Simulation summary

## NaTlHg2Sb2 (P-3m1)
vdW-DF2 results
bulk elastic modulus: 19 GPa

## In3BN2As2 (Cm)
SevenNet-l3i5 (machine-learned potential) results
bulk elastic modulus: 81 GPa

## Sc2InS (P63/mmc)
DFT-r2SCAN results
bulk elastic modulus: 82 GPa

## Ta4V5 (I4/mmm)
DFT-PBEsol results
bulk elastic modulus: 199 GPa

## Au3VSSe3 (R3m)
PET-OMat-S+D3(BJ) (machine-learned potential) results
bulk elastic modulus: 33 GPa

## MgTiO3 (R-3c)
SevenNet-l3i5 (machine-learned potential) results
bulk elastic modulus: 187 GPa
lab value: MgTiO3 (R-3): bulk modulus = 161 GPa (single crystal, high-pressure single-crystal X-ray diffraction)

## K2LiSb (Cmcm)
DFT-PBEsol results
bulk elastic modulus: 16 GPa

## WZn6 (Fm-3m)
optB88-vdW results
bulk elastic modulus: 114 GPa

## CoCuO4 (Cmmm), fixed IrCuO4 cell
DFT-r2SCAN results
bulk elastic modulus: 110 GPa

## V2Cu3Pd3 (Fmmm)
MACE-MPA-0 (machine-learned potential) results
bulk elastic modulus: 152 GPa

## Au2ZnGeSe4 (Pmn21)
PET-OMAD-S (machine-learned potential) results
bulk elastic modulus: 35 GPa

## BiBr3 (R-3)
HSE06+D3 results
bulk elastic modulus: 8 GPa

## Ca2Pt2Zn (Immm)
DFT-HSE06 results
bulk elastic modulus: 82 GPa

## Ni4CuAl3 (Pmmm)
SevenNet-0 (machine-learned potential) results
bulk elastic modulus: 166 GPa

## Ti3V2N4 (C2/m)
DFT-PBEsol results
bulk elastic modulus: 255 GPa

## ordered Mg3Ga0.5Al0.5 (P4/mmm)
DFT (LDA) results
bulk elastic modulus: 51 GPa